Computed values

According to r²SCAN+D3(BJ)-ATM, a Ge substitutional on Si (site 1 of 2) in PdPtSi2 (P21/m, monoclinic) ((010) biaxial strain ε_∥ = -3% (ordered-cell indexing), 1 of 16 sublattice sites) has a density of states within about 0.4 eV of the Fermi level of 0.212 states/eV per atom. According to PBEsol, a (100)-oriented surface of epsilon-dititanium nitride (4.9 Å slab) has a work function of 3.4 eV. According to WC, Al5Cu2Ni3 (C2/m) (remark: doubtful: it includes the strain energy of another functional's geometry) has a formation energy of -0.5 eV per atom. According to r2SCAN, the (10-10) surface of Zr2TaC3 (P-3m1) (5.6 Å film) has a work function of 3.5 eV. According to LAK, KS2Sb (C2/c, monoclinic) has a computed smallest direct gap of 1.940 eV. Experiment gives KS2Sb (C2/c) a band gap of 1.67 eV (polycrystal, 300 K, database entry flagged as not calculated). According to r²SCAN+rVV10, P2Te6TiV (C2, monoclinic) has a density of states within about 0.4 eV of the Fermi level of 0.397 states/eV per atom, a spin polarisation near the Fermi level of -4.17 % and a largest spin moment on one atom of 2.196 μB. At the PBEsol level, a neutral vacancy on the Mn sublattice in MnSe (manganese(II) selenide) (P-3m1, trigonal) (36-site supercell) (remark: doubtful: the moment doesn't fit the electron count, so bands are partly filled on this k-mesh) shows a computed gap between filled and empty levels of 0.000 eV. According to HSE06@PBE, a (10-10)-oriented surface of wurtzite cadmium telluride (4.0 Å slab) has a computed smallest direct gap of 2.371 eV. In experiments on CdTe (wurtzite, P63mc), the band gap is 1.53 eV (nanostructure, micro-photoluminescence). According to PBEsol, a neutral lattice vacancy in fcc titanium (27-site supercell) has a mean outward shift of the defect site's first shell of neighbours of 0.043 Å and a largest shift of a host atom of 0.043 Å. According to SCAN, cubic Ag2O (Pn-3m) has a computed gap between filled and empty levels of 0.179 eV. At the LDA level, an isolated sheet of Sc5Cl8 (pentascandium octachloride) (C2/m, monoclinic) (1L nanosheet) (remark: doubtful) shows a density of states within about 0.2 eV of the Fermi level of 0.429 states/eV per atom. According to PBE0, GeO4Si (C2221, orthorhombic) has a computed band gap of 7.1 eV.